Crystal  Symmetry  System  Theory  Remark  Result  lab value
c-Hf3N4  -  -  HSEsol  -  computed lowest direct bandgap 1.90 eV  band gap 1.8 eV (at an unstated temperature, by x-ray absorption and emission)
Cu4O3  I4_1/amd, No. 141  -  GGA-PBE  -  mean atomic volume 12.4 Å^3/atom  volume 12.09 Å³/atom (diffraction)
cubic Laves phase TmPt2  -  -  PBE+D3  4f moments left out  net magnetization 0.00 Bohr magnetons per atom  -
Na2CdGe2Se6  Cc, No. 9  -  r2SCAN+D3  -  formation energy -0.72 eV atom⁻¹  -
ferruccite (NaBF4)  -  -  r²SCAN  -  mean atomic volume 11.5 Å^3/atom  volume 12.11 Å³/atom (diffraction)
inyoite (CaB3O3(OH)5·4H2O)  -  -  r2SCAN+D3  -  isotropic modulus of rigidity 14.3 GPa; aggregate Young's modulus 37.5 GPa; orientation-averaged Poisson's ratio 0.312; elastic stiffness coefficient c11 58.7 GPa; elastic stiffness coefficient c12 17.9 GPa; elastic stiffness coefficient c13 23.6 GPa  -
Sn2Ta2O7  Fd-3m, No. 227  -  SCAN  -  formation energy -2.33 eV atom⁻¹  -
CsInCl3  I4/m  -  rev-vdW-DF2  -  formation energy -1.64 eV atom⁻¹  -
BaMn2P2  I4/mmm  -  rVV10  -  longitudinal sound velocity 5.22 km/s; transverse sound velocity 2.93 km/s; characteristic Debye temperature Θ 361 K  Debye temperature 348 K (ThCr2Si2-type tetragonal, single crystal, calorimetric, low-temperature heat capacity)
Tm2ZnS4  Pnma, No. 62  on the r2SCAN structure  mBJ  4f levels left out  computed lowest direct bandgap 3.49 eV  band gap 3.6 eV (olivine type)
CrF2  P2_1/c, No. 14  -  vdW-DF-cx  -  computed band gap 0.81 eV  -
zincblende CdS  F-43m, No. 216  -  BLYP  -  mean atomic volume 27.5 Å^3/atom  volume 24.81 Å³/atom (diffraction)